DFT results

compound; space group; functional; result; experiment
NbOSe; P6_3mc, No. 186; PBE+D3(BJ); near-Fermi-level density of states (DOS, window half-width ≈ 0.2 eV) 1.227 states/eV per atom; -
r-BN; R3m; HSE06 hybrid DFT; computed minimum vertical band gap 6.117 eV; BN (hexagonal (layered), P63/mmc): smallest direct gap 6.42 eV (film, 300 K, photocurrent excitation spectroscopy)